Benchmark for 6H-Ba3Ru2FeO9

Lattice constant c: calculated: PBE+U 14.07 Å | measured: 14.06 Å; 14.077 Å (6H hexagonal perovskite, 300 K, powder XRD); 14.065 Å (6H perovskite)
Lattice constant a: calculated: PBE+U 5.782 Å | measured: 5.726 Å; 5.725 Å (6H perovskite); 5.729 Å; 5.731 Å (6H hexagonal perovskite, 300 K, powder XRD)